Computed values

1. RbAu3Se2 in P-3m1: HSE06 hybrid DFT bulk modulus K 9 GPa
2. Ba4Mg4Al3Ga in I4mm: r2SCAN meta-GGA mean atomic volume 32.0 Å^3/atom
3. MgCdZn4S6 in R3m, indium-on-cadmium substitution, 1 in every 4 substituted: EV93 (remark: doubtful: the moment doesn't fit the electron count, so bands are partly filled on this k-mesh) total spin moment ms of the cell 0.780 μB, maximum site-projected spin moment 0.237 μB
4. Sc3In2Al in P4/mmm, germanium-on-indium substitution, 1 in every 8 substituted: LAK (remark: doubtful: it includes the strain energy of another functional's geometry) energy of substitution 0.21 eV
5. NbS in P-3m1, Mo substituting for Nb, 1 in 18: HSE06 hybrid DFT electronic DOS in a window of about ±0.4 eV centered on the Fermi energy 0.507 states/eV per atom
6. MgCd2HgTe4 in P3m1, (11-20) surface, 9.2 Å film: DFT (PBEsol) VBM depth below vacuum 5.42 eV
7. Mg3Ga in P-6m2, (11-20) surface, 9.5 Å film: r2SCAN meta-GGA vacuum work function 3.54 eV
8. In5GaP4Sb2 in Cm: r2SCAN meta-GGA mean atomic volume 27.6 Å^3/atom
9. Pt4B in R-3m, (0001) surface, 5.3 Å film: DFT (PBEsol) vacuum work function 5.54 eV
10. WMoS2Se2 in P2/m, two-dimensional crystal, 1-layer: optB86b-vdW theoretical electronic band gap 1.69 eV; vs experimental value: WMoS2Se2 (alloy, P63/mmc): optical gap = 1.74 eV (nanostructure, UV-Vis absorbance)
11. SrCa2Al in P4/mmm, (110)-oriented surface, 10.7 Å thick film: r2SCAN meta-GGA electronic DOS in a window of about ±0.2 eV centered on the Fermi energy 0.848 states/eV per atom
12. AlB2 in P6/mmm, titanium-on-aluminum substitution, 1 in every 24 substituted: HSE06 hybrid DFT electronic DOS in a window of about ±0.4 eV centered on the Fermi energy 0.100 states/eV per atom